Within r2SCAN+D3, LaAuSb₂ (P4/nmm, no. 129) is found to have a formation energy of -0.88 eV atom⁻¹. dysprosium orthovanadate (DyVO₄) (I4₁/amd, no. 141) was studied in r2SCAN, where its c33 equals 331 GPa, its c44 equals 49.9 GPa and its c66 equals 18.2 GPa. In experiments on it, the C66 is 15 GPa. Within LAK, kagome-staircase nickel orthovanadate is found to have an effective isotropic shear modulus μ of 68.6 GPa, an isotropic modulus of elasticity E of 177 GPa, an isotropic Poisson's ratio of 0.289, a c11 of 223 GPa, a c12 of 94.1 GPa and a c13 of 90.6 GPa. layered lithium cobaltate (R-3m, no. 166) was studied in r2SCAN+U, harmonic (remark: without LO-TO splitting), where its ω_max(Γ) equals 616 cm-1. As measured, it has a highest zone-centre phonon of 595 cm⁻¹ (rhombohedral layered, Raman spectroscopy). Within AM05, L21 Co₂TiSn is found to have an atomic volume of 13.5 Å^3/atom. As measured, it has a volume of 14.02 Å³/atom (diffraction). Ba3Bi2TeO9 (P-3c1) was studied in HSE06, where its lattice constant a equals 6.199 angstrom and its c-axis length equals 14.806 angstrom. When it is measured, a = 6.183, c = 14.864 Å (diffraction). Within LAK, naquite (iron monosilicide) is found to have an atomic volume of 11.4 Å^3/atom. Within r2SCAN, cubic barium tin oxide (Pm-3m, no. 221) (on the r2SCAN+rVV10 structure) (remark: of the electrons alone, at long wavelengths) is found to have a refractive index of 2.08 and a double refraction of 0.000. In experiments on BaSnO3 (Pm-3m), the refractive index is 2.35 (cubic perovskite, single crystal, at 355 nm). scheelite gadolinium lithium fluoride was studied in vdW-DF-cx, where its lattice constant a equals 5.243 angstrom and its c-axis length equals 10.949 angstrom. Within revPBE, PdGa (P2₁3, no. 198) is found to have a lattice constant a of 4.993 angstrom. As measured, it has a = 4.88 Å (FeSi type (B20)). Within SCAN, barium zinc oxysulfide (BaZnOS) (Cmcm, no. 63) is found to have a formation energy of -2.05 eV atom⁻¹. Within LDA, rynersonite (calcium metatantalate) is found to have an εs of 34.1. When CaTa2O6 (phase not stated) is measured, the static permittivity is 21.2 (ceramic, sintered at 1600 C). RbBO2 (R-3c) was studied in rev-vdW-DF2, where its formation energy equals -2.39 eV atom⁻¹. Experiment gives it a formation enthalpy of -971 kJ/mol (298 K). Ca2CuO3 (Immm) was studied in BEEF-vdW, Reuss's bound, as under hydrostatic pressure, where its bulk modulus B equals 100 GPa. CePO4 (P21/c) was studied in B3LYP, where its lattice constant a equals 6.539 angstrom, its lattice constant b equals 7.109 angstrom, its c-axis length equals 8.274 angstrom and its unit-cell angle β equals 125.89 degrees. When it is measured, b = 7.025 Å (powder X-ray diffraction, on the paper's own axes). mercury dichloride (HgCl₂) (Pnma, no. 62) was studied in RPBE (remark: it relaxed far from the starting structure), where its atomic volume equals 48.6 Å^3/atom. In experiments on it, the volume is 27.37 Å³/atom (diffraction).